## hafnium ditelluride (HfTe₂) [P3̄m1], +2.4% uniaxial deformation along [0001], cell otherwise fixed
LDA (VWN) results
density of states N(E) averaged over approximately EF ± 0.2 eV: 0.310 states/eV per atom
Fermi velocity averaged over the Fermi surface: 5.138 10⁵ m/s

## Ga₂AlBN₄ [Cm], pressure: 3 GPa
DFT (PBE) results
computed minimum direct energy gap: 1.948 eV

## Mo₃ReS₈ [P6̄m2], (0001)-plane biaxial strain: -1%
PBE+D3(BJ) results
εzz (z normal to the (0001) plane): 0.570 %

## MgB₂H₈ [P3̄m1]
PBEsol+D3(BJ) results
remark: doubtful: it includes the strain energy of another functional's geometry
heat of formation: -0.09 eV atom⁻¹

## silica (SiO₂) [Pna2₁], (001)-plane biaxial strain: -1.5%
DFT (PBE) results
average volume per atom: 15.0 Å³/atom
experimental value: unstrained SiO2 (P3221): volume 12.55 Å³/atom (diffraction)

## ordered W₀.₅Mo₀.₅Se₂ [P6̄m2], sheared by +1.2% between the [11̄00] and [112̄0] axes
GFN1-xTB (tight binding) results
computed energy band gap: 1.10 eV
experimental value: W0.5Mo0.5Se2 (monolayer, P63/mmc): optical gap 1.57 eV (monolayer, 300 K, photoluminescence)

## orthorhombic magnesium germanium nitride [Pna2₁]
DFT (PBE) results
computed minimum direct energy gap: 2.861 eV
experimental value: MgGeN2 (Pna21): band gap 4.28 eV (film, optical transmittance)

## silver (Ag) [Fm3̄m]
DFT (PBEsol) results
incompressibility: 119 GPa
experimental value: bulk modulus 103.6 GPa

## ordered Sn₀.₅Ge₀.₂₅Si₀.₂₅ [P4̄m2], -1% [110] uniaxial strain
PET-OMAD-S (machine-learned potential) results
energy relative to the unstrained structure: 0.434 meV per atom
σ (uniaxial, tension positive): -0.494 GPa

## ordered MgGe₀.₅Si₀.₅O₃ [R3]
DFT (r2SCAN) results
directionally averaged hole effective mass (harmonic mean): 2.186 m_0

## B2 RhAl [Pm-3m]
DFT (PBE) results
incompressibility: 196 GPa

## ZrSnSe₄ [P3̄m1], (0001)-plane biaxial strain: -1%
r²SCAN+D3(BJ) results
unit-cell parameter a: 3.767 Å
lattice parameter c: 12.46 Å
D_calc: 5.700 g cm⁻³
avg. NN distance rNN: 2.691 Å
shortest center-to-vertex distance in the Se coordination polyhedron: 2.686 Å
longest Se–X distance (X = first-shell neighbor): 2.696 Å

## SnSiO₃ [Pm3̄m]
revPBE results
directionally averaged hole effective mass (harmonic mean): 0.418 m_0
GH: 119.3 GPa
Young's modulus E in the Hill approximation: 299.0 GPa
C11: 272.4 GPa
C12: 166.1 GPa

## WReSe₄ [P6̄m2]
r²SCAN+rVV10 results
density of states N(E) averaged over approximately EF ± 0.2 eV: 0.369 states/eV per atom
spin polarization near EF: 72.70 %
maximum local spin moment: 0.871 Bohr magnetons

## ordered GeS₁.₅Se₀.₅, atomically thin sheet
HSE06@PBE results
computed energy band gap: 0.87 eV

## AlB₃N₄ [Imm2], pressure: 3 GPa
rev-vdW-DF2 results
average volume per atom: 9.3 Å³/atom